Computed values

Within optB88-vdW, LaPt5P in P4/mmm is found to have a volume of 18 Å³/atom.
BaAgAl3 in I4mm was studied in optB88-vdW, where its volume equals 24 Å³/atom.
ordered Mg0.5Hg0.5Se in Pmn21 was studied in DFT-PBEsol, where its volume equals 28 Å³/atom.
V5Mo in P2/m was studied in MACE-MPA-0 (machine-learned potential), where its volume equals 14 Å³/atom.
Within DFT-PBEsol, ordered Hg0.6Zn0.4Te in I-4m2 (uniaxial [001] strain of +2.4%) is found to have a volume of 32 Å³/atom.
V3Fe in Pm-3n (biaxial ε∥ = -0.75%, (001) plane) was studied in AM05, where its volume equals 12 Å³/atom.
MoPd5 in P-62m was studied in OFR2, where its volume equals 15 Å³/atom.
silver gallium selenide in R-3m was studied in DFT-r2SCAN, where its volume equals 24 Å³/atom. When AgGaSe2 (I-42d) is measured, the volume is 24.42 Å³/atom (diffraction).